Computed values

At the r2SCAN meta-GGA level, Rh3In4 [No. 166] shows a 11 component of the elastic stiffness tensor in Voigt notation of 221 GPa, a 12 component of the elastic stiffness tensor in Voigt notation of 107 GPa, a 13 component of the elastic stiffness tensor in Voigt notation of 92.4 GPa, a 33 component of the elastic stiffness tensor in Voigt notation of 218 GPa, a 44 component of the elastic stiffness tensor in Voigt notation of 48.4 GPa and a 14 component of the elastic stiffness tensor in Voigt notation of -4.5 GPa. According to r2SCAN meta-GGA, ScZrPt4Si2 [No. 38] has a 11 component of the elastic stiffness tensor in Voigt notation of 413 GPa, a 12 component of the elastic stiffness tensor in Voigt notation of 152 GPa, a 13 component of the elastic stiffness tensor in Voigt notation of 109 GPa, a 22 component of the elastic stiffness tensor in Voigt notation of 288 GPa, a 23 component of the elastic stiffness tensor in Voigt notation of 155 GPa and a 33 component of the elastic stiffness tensor in Voigt notation of 303 GPa. At the r2SCAN+rVV10 level, Mn3GeS7 [No. 1] shows a 44 component of the elastic stiffness tensor in Voigt notation of 8.8 GPa, a 55 component of the elastic stiffness tensor in Voigt notation of 5.8 GPa, a 66 component of the elastic stiffness tensor in Voigt notation of 40.3 GPa, a 14 component of the elastic stiffness tensor in Voigt notation of 1.2 GPa, a 15 component of the elastic stiffness tensor in Voigt notation of 2.6 GPa and a 16 component of the elastic stiffness tensor in Voigt notation of -2.6 GPa. At the r2SCAN+rVV10 level, C10H16Li4N2O10 [No. 2] shows a 24 component of the elastic stiffness tensor in Voigt notation of -1.8 GPa, a 25 component of the elastic stiffness tensor in Voigt notation of -2.6 GPa, a 26 component of the elastic stiffness tensor in Voigt notation of -15.0 GPa, a 34 component of the elastic stiffness tensor in Voigt notation of -0.7 GPa, a 35 component of the elastic stiffness tensor in Voigt notation of -4.5 GPa and a 36 component of the elastic stiffness tensor in Voigt notation of -7.6 GPa. According to r2SCAN meta-GGA, La3Pt4Si2 [No. 12] has a 44 component of the elastic stiffness tensor in Voigt notation of 28.3 GPa, a 55 component of the elastic stiffness tensor in Voigt notation of 42.6 GPa, a 66 component of the elastic stiffness tensor in Voigt notation of 27.2 GPa, a 15 component of the elastic stiffness tensor in Voigt notation of -9.7 GPa, a 25 component of the elastic stiffness tensor in Voigt notation of -22.6 GPa and a 35 component of the elastic stiffness tensor in Voigt notation of -14.5 GPa. At the r2SCAN meta-GGA level, K2Mo2O7 [No. 2] shows a 44 component of the elastic stiffness tensor in Voigt notation of 17.2 GPa, a 55 component of the elastic stiffness tensor in Voigt notation of 14.3 GPa, a 66 component of the elastic stiffness tensor in Voigt notation of 18.6 GPa, a 14 component of the elastic stiffness tensor in Voigt notation of -5.8 GPa, a 15 component of the elastic stiffness tensor in Voigt notation of 2.8 GPa and a 16 component of the elastic stiffness tensor in Voigt notation of -2.2 GPa. According to r2SCAN+rVV10, C24H30Fe4O14 [No. 2] has a 44 component of the elastic stiffness tensor in Voigt notation of 29.2 GPa, a 55 component of the elastic stiffness tensor in Voigt notation of 12.0 GPa, a 66 component of the elastic stiffness tensor in Voigt notation of 15.4 GPa, a 14 component of the elastic stiffness tensor in Voigt notation of 1.5 GPa, a 15 component of the elastic stiffness tensor in Voigt notation of 4.4 GPa and a 16 component of the elastic stiffness tensor in Voigt notation of 2.0 GPa. At the r2SCAN meta-GGA level, CaBi2TiO6 [No. 146] shows a 15 component of the elastic stiffness tensor in Voigt notation of -12.9 GPa. According to r2SCAN+rVV10, C9H14N3O10S3Sm [No. 2] has a 24 component of the elastic stiffness tensor in Voigt notation of 7.9 GPa, a 25 component of the elastic stiffness tensor in Voigt notation of 2.8 GPa, a 26 component of the elastic stiffness tensor in Voigt notation of 9.4 GPa, a 34 component of the elastic stiffness tensor in Voigt notation of -4.1 GPa, a 35 component of the elastic stiffness tensor in Voigt notation of -3.9 GPa and a 36 component of the elastic stiffness tensor in Voigt notation of 5.0 GPa. At the r2SCAN meta-GGA level, CrRh6Ga [No. 123] shows a 11 component of the elastic stiffness tensor in Voigt notation of 351 GPa, a 12 component of the elastic stiffness tensor in Voigt notation of 182 GPa, a 13 component of the elastic stiffness tensor in Voigt notation of 187 GPa, a 33 component of the elastic stiffness tensor in Voigt notation of 333 GPa, a 44 component of the elastic stiffness tensor in Voigt notation of 152 GPa and a 66 component of the elastic stiffness tensor in Voigt notation of 158 GPa. According to r2SCAN meta-GGA, Y2MgPt4Ga3 [No. 115] has a 11 component of the elastic stiffness tensor in Voigt notation of 159 GPa, a 12 component of the elastic stiffness tensor in Voigt notation of 125 GPa, a 13 component of the elastic stiffness tensor in Voigt notation of 107 GPa, a 33 component of the elastic stiffness tensor in Voigt notation of 187 GPa, a 44 component of the elastic stiffness tensor in Voigt notation of 45.0 GPa and a 66 component of the elastic stiffness tensor in Voigt notation of 68.0 GPa. According to r2SCAN meta-GGA, CuHfTiS4 [Imma] has a 44 component of the elastic stiffness tensor in Voigt notation of 36.8 GPa, a 55 component of the elastic stiffness tensor in Voigt notation of 46.0 GPa and a 66 component of the elastic stiffness tensor in Voigt notation of 33.2 GPa. At the r2SCAN meta-GGA level, CoRu2Ir9 [No. 123] shows a 11 component of the elastic stiffness tensor in Voigt notation of 586 GPa, a 12 component of the elastic stiffness tensor in Voigt notation of 233 GPa, a 13 component of the elastic stiffness tensor in Voigt notation of 233 GPa, a 33 component of the elastic stiffness tensor in Voigt notation of 584 GPa, a 44 component of the elastic stiffness tensor in Voigt notation of 271 GPa and a 66 component of the elastic stiffness tensor in Voigt notation of 268 GPa. According to r2SCAN meta-GGA, Y5ScAg4 [No. 123] has a 11 component of the elastic stiffness tensor in Voigt notation of 99.8 GPa, a 12 component of the elastic stiffness tensor in Voigt notation of 46.8 GPa, a 13 component of the elastic stiffness tensor in Voigt notation of 47.5 GPa, a 33 component of the elastic stiffness tensor in Voigt notation of 98.2 GPa, a 44 component of the elastic stiffness tensor in Voigt notation of 36.1 GPa and a 66 component of the elastic stiffness tensor in Voigt notation of 31.3 GPa. When NbSi2 (P6422) is measured, the C11 is 380.2 GPa (single crystal, resonant ultrasound spectroscopy), the C12 is 75.9 GPa (single crystal, resonant ultrasound spectroscopy), the C13 is 88.3 GPa (single crystal, resonant ultrasound spectroscopy), the C33 is 468 GPa (single crystal, resonant ultrasound spectroscopy) and the C44 is 145.3 GPa (single crystal, resonant ultrasound spectroscopy). According to r2SCAN meta-GGA, C40 NbSi2 [No. 181] has a 11 component of the elastic stiffness tensor in Voigt notation of 367 GPa, a 12 component of the elastic stiffness tensor in Voigt notation of 68.5 GPa, a 13 component of the elastic stiffness tensor in Voigt notation of 81.9 GPa, a 33 component of the elastic stiffness tensor in Voigt notation of 468 GPa and a 44 component of the elastic stiffness tensor in Voigt notation of 144 GPa. At the r2SCAN meta-GGA level, La4PtZn3 [No. 123] shows a 11 component of the elastic stiffness tensor in Voigt notation of 86.5 GPa, a 12 component of the elastic stiffness tensor in Voigt notation of 44.5 GPa, a 13 component of the elastic stiffness tensor in Voigt notation of 43.1 GPa, a 33 component of the elastic stiffness tensor in Voigt notation of 79.5 GPa, a 44 component of the elastic stiffness tensor in Voigt notation of 17.9 GPa and a 66 component of the elastic stiffness tensor in Voigt notation of 30.5 GPa. At the r2SCAN+rVV10 level, Zn2GaCr3Te8 [No. 166] shows a 11 component of the elastic stiffness tensor in Voigt notation of 99.2 GPa, a 12 component of the elastic stiffness tensor in Voigt notation of 40.1 GPa, a 13 component of the elastic stiffness tensor in Voigt notation of 35.9 GPa, a 33 component of the elastic stiffness tensor in Voigt notation of 107 GPa, a 44 component of the elastic stiffness tensor in Voigt notation of 25.0 GPa and a 14 component of the elastic stiffness tensor in Voigt notation of 6.0 GPa. At the r2SCAN+U level, SrCaMn(PO4)2 [No. 2] shows a 24 component of the elastic stiffness tensor in Voigt notation of -1.9 GPa, a 25 component of the elastic stiffness tensor in Voigt notation of 3.7 GPa, a 26 component of the elastic stiffness tensor in Voigt notation of 5.6 GPa, a 34 component of the elastic stiffness tensor in Voigt notation of 11.6 GPa, a 35 component of the elastic stiffness tensor in Voigt notation of 10.8 GPa and a 36 component of the elastic stiffness tensor in Voigt notation of 4.7 GPa. According to r2SCAN meta-GGA, Y3PdGa5 [No. 189] has a 11 component of the elastic stiffness tensor in Voigt notation of 159 GPa, a 12 component of the elastic stiffness tensor in Voigt notation of 50.7 GPa, a 13 component of the elastic stiffness tensor in Voigt notation of 61.0 GPa, a 33 component of the elastic stiffness tensor in Voigt notation of 169 GPa and a 44 component of the elastic stiffness tensor in Voigt notation of 83.2 GPa. According to r2SCAN meta-GGA, NbAuZnAl [No. 47] has a 11 component of the elastic stiffness tensor in Voigt notation of 211 GPa, a 12 component of the elastic stiffness tensor in Voigt notation of 120 GPa, a 13 component of the elastic stiffness tensor in Voigt notation of 117 GPa, a 22 component of the elastic stiffness tensor in Voigt notation of 240 GPa, a 23 component of the elastic stiffness tensor in Voigt notation of 117 GPa and a 33 component of the elastic stiffness tensor in Voigt notation of 218 GPa. According to r2SCAN meta-GGA, Sc2HfIr3Ge3 [No. 38] has a 11 component of the elastic stiffness tensor in Voigt notation of 305 GPa, a 12 component of the elastic stiffness tensor in Voigt notation of 106 GPa, a 13 component of the elastic stiffness tensor in Voigt notation of 125 GPa, a 22 component of the elastic stiffness tensor in Voigt notation of 328 GPa, a 23 component of the elastic stiffness tensor in Voigt notation of 133 GPa and a 33 component of the elastic stiffness tensor in Voigt notation of 335 GPa. According to r2SCAN meta-GGA, LaCo2Ni3 [No. 51] has a 44 component of the elastic stiffness tensor in Voigt notation of 50.1 GPa, a 55 component of the elastic stiffness tensor in Voigt notation of 56.9 GPa and a 66 component of the elastic stiffness tensor in Voigt notation of 61.0 GPa. At the r2SCAN+rVV10 level, MgSb2F12 [No. 2] shows a 44 component of the elastic stiffness tensor in Voigt notation of 22.1 GPa, a 55 component of the elastic stiffness tensor in Voigt notation of 23.7 GPa, a 66 component of the elastic stiffness tensor in Voigt notation of 21.6 GPa, a 14 component of the elastic stiffness tensor in Voigt notation of -5.7 GPa, a 15 component of the elastic stiffness tensor in Voigt notation of -4.4 GPa and a 16 component of the elastic stiffness tensor in Voigt notation of 2.4 GPa. At the r2SCAN meta-GGA level, AgCuIn2S4 [No. 82] shows a 16 component of the elastic stiffness tensor in Voigt notation of 0.7 GPa. According to r2SCAN meta-GGA, Pd2PtCu5 [I4/mmm] has a 11 component of the elastic stiffness tensor in Voigt notation of 237 GPa, a 12 component of the elastic stiffness tensor in Voigt notation of 135 GPa, a 13 component of the elastic stiffness tensor in Voigt notation of 171 GPa, a 33 component of the elastic stiffness tensor in Voigt notation of 201 GPa, a 44 component of the elastic stiffness tensor in Voigt notation of 98.9 GPa and a 66 component of the elastic stiffness tensor in Voigt notation of 65.4 GPa. At the r2SCAN meta-GGA level, Ba2CuMoO6 [No. 12] shows a 44 component of the elastic stiffness tensor in Voigt notation of 24.9 GPa, a 55 component of the elastic stiffness tensor in Voigt notation of 45.4 GPa, a 66 component of the elastic stiffness tensor in Voigt notation of 51.8 GPa, a 15 component of the elastic stiffness tensor in Voigt notation of 5.2 GPa, a 25 component of the elastic stiffness tensor in Voigt notation of -5.0 GPa and a 35 component of the elastic stiffness tensor in Voigt notation of 2.6 GPa. At the r2SCAN+rVV10 level, Sr2GaSbTe5 [No. 36] shows a 11 component of the elastic stiffness tensor in Voigt notation of 76.0 GPa, a 12 component of the elastic stiffness tensor in Voigt notation of 19.7 GPa, a 13 component of the elastic stiffness tensor in Voigt notation of 30.5 GPa, a 22 component of the elastic stiffness tensor in Voigt notation of 50.6 GPa, a 23 component of the elastic stiffness tensor in Voigt notation of 30.1 GPa and a 33 component of the elastic stiffness tensor in Voigt notation of 48.3 GPa. At the r2SCAN meta-GGA level, Ba2EuTaO6 [R-3] shows a 15 component of the elastic stiffness tensor in Voigt notation of 12.1 GPa. According to r2SCAN meta-GGA, Cu2CoTi3S8 [No. 166] has a 11 component of the elastic stiffness tensor in Voigt notation of 154 GPa, a 12 component of the elastic stiffness tensor in Voigt notation of 70.5 GPa, a 13 component of the elastic stiffness tensor in Voigt notation of 69.9 GPa, a 33 component of the elastic stiffness tensor in Voigt notation of 174 GPa, a 44 component of the elastic stiffness tensor in Voigt notation of 32.3 GPa and a 14 component of the elastic stiffness tensor in Voigt notation of 5.0 GPa. At the r2SCAN+rVV10 level, Sn4AsTe3 [No. 123] shows a 11 component of the elastic stiffness tensor in Voigt notation of 85.3 GPa, a 12 component of the elastic stiffness tensor in Voigt notation of 61.3 GPa, a 13 component of the elastic stiffness tensor in Voigt notation of 14.8 GPa, a 33 component of the elastic stiffness tensor in Voigt notation of 107 GPa, a 44 component of the elastic stiffness tensor in Voigt notation of 12.8 GPa and a 66 component of the elastic stiffness tensor in Voigt notation of 49.8 GPa. According to r2SCAN meta-GGA, ZnMnTiS4 [Imma] has a 11 component of the elastic stiffness tensor in Voigt notation of 134 GPa, a 12 component of the elastic stiffness tensor in Voigt notation of 45.9 GPa, a 13 component of the elastic stiffness tensor in Voigt notation of 56.5 GPa, a 22 component of the elastic stiffness tensor in Voigt notation of 129 GPa, a 23 component of the elastic stiffness tensor in Voigt notation of 70.6 GPa and a 33 component of the elastic stiffness tensor in Voigt notation of 109 GPa. According to r2SCAN meta-GGA, Y2Te4SO14 [No. 2] has a 11 component of the elastic stiffness tensor in Voigt notation of 160 GPa, a 12 component of the elastic stiffness tensor in Voigt notation of 27.3 GPa, a 13 component of the elastic stiffness tensor in Voigt notation of 21.4 GPa, a 22 component of the elastic stiffness tensor in Voigt notation of 72.2 GPa, a 23 component of the elastic stiffness tensor in Voigt notation of 42.9 GPa and a 33 component of the elastic stiffness tensor in Voigt notation of 92.0 GPa.